Computed values

Sr<sub>2</sub>CmTaO<sub>6</sub> (space group #146) by r²SCAN => density 7.84 g cm⁻³, E<sub>hull</sub> (compound itself excluded from the hull) 15 meV per atom, crystal binding energy relative to isolated atoms 6.57 eV atom⁻¹
Ta4Os4Rh (space group I4/mmm) by PBE => density 18.32 g cm⁻³, E<sub>hull</sub> (compound itself excluded from the hull) 175 meV per atom, crystal binding energy relative to isolated atoms 8.13 eV atom⁻¹, N(E<sub>F</sub>) 0.64 per eV per atom
CaMnO2 (space group R-3m) by r²SCAN => density 4.33 g cm⁻³, E<sub>hull</sub> (compound itself excluded from the hull) 46 meV per atom, crystal binding energy relative to isolated atoms 5.26 eV atom⁻¹
ScIn<sub>3</sub> (space group #139) by r²SCAN => atomic volume 23 Å³ per atom; vs measured: ScIn3 (Pm-3m): volume = 22.18 Å³/atom (diffraction)
FeRuF<sub>6</sub> (space group #2) by r2SCAN+rVV10 => net magnetic moment μ 0.0 μB/atom
Sr2CrRuO6 (space group R-3) by PBE => density 5.93 g cm⁻³, E<sub>hull</sub> (compound itself excluded from the hull) 73 meV per atom, crystal binding energy relative to isolated atoms 5.40 eV atom⁻¹
BaMn<sub>3</sub>O<sub>4</sub> (space group #11) by r2SCAN+U => formation enthalpy -2.2 eV atom⁻¹
ReTc2O6 (space group P21) by r²SCAN => density 8.40 g cm⁻³, E<sub>hull</sub> (compound itself excluded from the hull) 52 meV per atom, crystal binding energy relative to isolated atoms 5.74 eV atom⁻¹, N(E<sub>F</sub>) 0.25 per eV per atom
VTcF6 (space group R-3) by HSE06+D3 => net magnetic moment μ 0.0 μB/atom
MnNiRhSn (space group #216) by PBE => atomic volume 15 Å³ per atom
BaOsH<sub>8</sub> (space group #119) by r²SCAN => net magnetic moment μ 0.0 μB/atom
Cs<sub>4</sub>CoS<sub>4</sub> (space group #114) by r²SCAN => maximum local magnetic moment 2.74 μ_B, saturation magnetization 0.00 T, energy gain of the FM state over the most stable alternative spin configuration -8 meV per magnetic atom
MnO (space group P321) by r2SCAN+U => density 4.48 g cm⁻³, E<sub>hull</sub> (compound itself excluded from the hull) 246 meV per atom; vs measured: MnO (Fm-3m): density = 5.4 g/cm³ (given as specific gravity)
Zn<sub>2</sub>FeOCl<sub>5</sub> (space group #25) by r2SCAN+U+rVV10 => maximum local magnetic moment 3.85 μ_B, saturation magnetization 0.00 T, energy gain of the FM state over the most stable alternative spin configuration -153 meV per magnetic atom
K<sub>2</sub>CuAuCl<sub>6</sub> (space group #14) by HSE06 => calculated smallest direct band-gap energy E<sub>g</sub>,dir 0.78 eV
KAgNpS<sub>3</sub> (space group #63) by r²SCAN => modulus of rigidity (G) 19 GPa, elastic modulus (E) 48 GPa